Computed values

Ge2PtS6 in C2/m, monoclinic / rVV10 / average volume per atom: 20 Å3/atom
Al4Ga3Sr in P4/mmm, tetragonal / DFT (PBEsol) / average volume per atom: 20 Å3/atom
ordered YOBr0.5I0.5 in P4mm, tetragonal / rVV10 / average volume per atom: 22 Å3/atom
HgZn3Se2Te2 in Cm / HSE06 hybrid DFT / average volume per atom: 28 Å3/atom
Cu6S4Se4SnW in Imm2, orthorhombic, (010)-plane biaxial strain: +2.4% / r2SCAN+SOC / average volume per atom: 22 Å3/atom
HgS2Sn in C2, monoclinic / DFT (PBEsol) / average volume per atom: 24 Å3/atom
ordered Cd0.2Hg0.8Te in R3m, rhombohedral / r2SCAN+D4 / average volume per atom: 35 Å3/atom
Zr3S4Te2 in P3m1, -2% biaxial strain in the (0001) plane / HSE06+D3(BJ) / average volume per atom: 23 Å3/atom
BaF6NaRb2 in Fm-3m, cubic / vdW-DF-cx / average volume per atom: 21 Å3/atom
Hf3Zn in Pm-3m, cubic / DFT (PBEsol) / average volume per atom: 19 Å3/atom
delta-hafnium(III) nitride / PBEsol+SOC / average volume per atom: 11 Å3/atom; vs observed: volume = 11.53 Å³/atom (diffraction)
MgSc2Si2 in P4/mbm, tetragonal / r2SCAN meta-GGA / average volume per atom: 19 Å3/atom
GaIr2Zr in I4/mmm, tetragonal / DFT (PBEsol) / average volume per atom: 16 Å3/atom
CHf3Si in Pm-3m, cubic / BEEF-vdW / average volume per atom: 17 Å3/atom
TiNb4 in R-3m / r2SCAN meta-GGA / average volume per atom: 18 Å3/atom
AsCNbTi in P-6m2, hexagonal / HSE06 hybrid DFT / average volume per atom: 13 Å3/atom
ordered Hf0.5Ti0.5Te2 in P2/m, monoclinic, P = 4.5 GPa / r2SCAN+rVV10 / average volume per atom: 26 Å3/atom
Mn2Fe2Ni in I4mm / DFT (PBEsol) (remark: doubtful) / average volume per atom: 11 Å3/atom
ordered ZnSiP1.5As0.5 in C2, monoclinic / PET-OMAD-S (machine-learned potential) / average volume per atom: 19 Å3/atom
Ba10CaLa in I4/mmm, tetragonal, (100)-plane biaxial strain: +2% / r2SCAN meta-GGA / average volume per atom: 62 Å3/atom
ordered Mg0.25Zn0.75S in Amm2, orthorhombic / r2SCAN-L / average volume per atom: 20 Å3/atom
ordered PbSe0.8Te0.2 in C2/m, monoclinic, +1.5% uniaxial strain parallel to [001] / BLYP / average volume per atom: 34 Å3/atom
Sr5Se4Te in Immm / BEEF-vdW / average volume per atom: 33 Å3/atom
HgNa4Sb2 in R-3m, rhombohedral / DFT (PBEsol) / average volume per atom: 33 Å3/atom
Al2BiIn2P3 in Amm2, orthorhombic / r2SCAN meta-GGA / average volume per atom: 26 Å3/atom
NiSiY in P63/mmc, hexagonal / HSE06 hybrid DFT / average volume per atom: 18 Å3/atom
Sc3Zr in Cmmm / r2SCAN meta-GGA / average volume per atom: 24 Å3/atom
AlGaIn4N6 in P3m1, trigonal / PET-OMAD-S+D3(BJ) (machine-learned potential) / average volume per atom: 14 Å3/atom
NiLi7 in Fm-3m / r2SCAN meta-GGA / average volume per atom: 16 Å3/atom
Au4V in I4/mmm, tetragonal, (001)-plane biaxial strain: -1.5% / r2SCAN-L / average volume per atom: 17 Å3/atom
chalcopyrite silver thioaluminate / WC / average volume per atom: 21 Å3/atom; vs observed: volume = 20.80 Å³/atom (diffraction)
Nb3W4 in R-3m, rhombohedral / DFT-LDA / average volume per atom: 16 Å3/atom